Simulation summary

Pb2SnZnTe4 (Pm) | MS2 (remark: doubtful) | mean electron mass: 0.29 m_e
Y6P3TeS2 (C2/m), +1.12% shear, axes [100] and [010] | DFT (r2SCAN) | calculated band gap: 0.0 eV
Tl2ICl (Pm) | rVV10 | highest zone-centre vibration of the computed cell: 117.8 cm⁻¹ | energy of mixing from TlI and TlCl in the Cmcm structure: 42.97 meV/atom
TiRh2Al (I4/mmm) | DFT (PBEsol) | phonon-limited resistivity at 300 K: 28 μΩ cm
SnPtS2Se2 (P-3m1), (0001) in-plane biaxial strain of -1% | rev-vdW-DF2 | calculated band gap: 0.0 eV
K2Li4PSb (Pmm2) | PET-MAD-S 1.6 (machine-learned potential) | shear modulus (Hill average): 14.98 GPa | Young's modulus (Hill average): 36.63 GPa | Poisson's ratio (Hill average): 0.222 | longitudinal speed of sound in a polycrystal: 4.350 km/s | transverse speed of sound in a polycrystal: 2.599 km/s | elastic Debye temperature: 296.0 K
Rb3SbF6 (R3) | r²SCAN+D4 | volume: 20 Å³/atom
CoPt (Pmma) | hybrid DFT (HSE06) | energy of formation: -0.5 eV/atom; vs measured: CoPt (P4/mmm): formation enthalpy -25 kJ/mol (thermochemical compilation)